Simulation summary

## NbGa3(112) surface (#139)
the study of adsorption in HSE06 (starting from r2SCAN+rVV10's structures) results
H adsorption energy (HSE06): -0.32 eV

## LiTiV2F15 (#161)
r2SCAN+U+rVV10 results
total magnetic moment per atom: 0.00 μ_B/atom

## CsAg2CdAlS4 (#13)
HSE06 results
calculated minimum vertical gap between the valence and conduction bands: 3.32 eV

## barium dihydride (BaH2) (#225)
HSE06 results
N_v*K* for holes (HSE06): 0.9
HSE06 hole effective mass along the lightest direction: 0.45 m_e
maximum effective mass of holes over all directions with the HSE06 hybrid functional: 0.45 m_e
assured p-type complexity factor at the HSE06 level: 0.9
assured hole density-of-states effective mass (HSE06): 0.43 m_e

## Ni2In2Ga (P-3m1), (01-11) surface, no spin
r2SCAN results
surface energy σ: 1.24 J/m^2

## alpha-manganous sulfide (#225), face: (1 1 1), rich: S
r2SCAN results
surface formation energy of the most stable termination of the (111) facet at the upper limit of the sulfur chemical potential: 0.63 J/m^2
work function of the energetically preferred (111) termination in the sulfur-rich limit: 6.47 eV

## X1-yttrium oxyorthosilicate
r2SCAN results
self-trapping energy for holes: 0.96 eV
hole polaron level depth (ε_pol − E_VBM): 2.61 eV

## Pm4C2O (#166)
rev-vdW-DF2 results
volume: 20.4 Å³/atom

## Ba2Ag2Te3 (C2/m)
r2SCAN results
volume: 34.9 Å³/atom

## CaCdIn4Se4S4 (F-43m)
r2SCAN+rVV10 results
G-modulus: 13 GPa
tensile modulus: 38 GPa

## CuAsO4 (#65)
r2SCAN+U+rVV10 results
largest atomic magnetic moment: 1.04 μB
saturation magnetic polarisation J_s: 0.00 T
energy gain of the FM state over the most stable alternative spin configuration: -83.3 meV per magnetic atom

## MgZn2Te2Se (#156)
HSE06 results
calculated band-gap energy: 2.31 eV

## Ti3SnNb2O13 (#10)
r2SCAN+U results
total magnetic moment per atom: 0.00 μ_B/atom

## LiCrV4O12 (#15)
r2SCAN+U results
G-modulus: 53 GPa
tensile modulus: 134 GPa

## ZnGa2TeS3(10-1) surface (#1)
r2SCAN results
remark: may be polar
surface energy σ: 0.49 J/m^2

## scandium chromite (ScCrO3) (#62)
r2SCAN results
largest atomic magnetic moment: 2.32 μB
saturation magnetic polarisation J_s: 0.00 T
energy gain of the FM state over the most stable alternative spin configuration: -22 meV per magnetic atom
measured: ordered moment = 2.7 μB (for Cr, at 1.5 K, by neutron diffraction, on a powder)

## SbAs3Se6 (P21/m), (10-2) surface
r2SCAN+rVV10 results
surface energy σ: 0.19 J/m^2

## CaPbBi2Mn4Al2O16 (#1)
r2SCAN+U+rVV10 results
incompressibility: 111 GPa

## Ba7BiCu4Ir4O24 (#1)
r2SCAN+U results
remark: the magnetic order is undecided
largest atomic magnetic moment: 1.11 μB
saturation magnetic polarisation J_s: 0.02 T
magnitude of the spin polarisation of the Fermi-level density of states: 50 %
energy gain of the FM state over the most stable alternative spin configuration: -7 meV per magnetic atom

## antimony monophosphide (SbP) (#10)
r2SCAN+rVV10 results
G-modulus: 22 GPa
tensile modulus: 54 GPa

## Tl4Au3Te4 (#12)
r2SCAN+rVV10 results
volume: 30.1 Å³/atom

## lutetium orthoaluminate perovskite
HSE06 results
formation energy from the elements: -3.43 eV atom⁻¹

## Rb2K2PdTe2Cl2 (#65)
r2SCAN+rVV10 results
volume: 31.1 Å³/atom

## Li3Cd20SbSe24 (R3)
r2SCAN+rVV10 results
theoretical density: 5.32 g/cm3
energy relative to competing phases: 38 meV per atom
cohesive energy: 2.78 eV atom⁻¹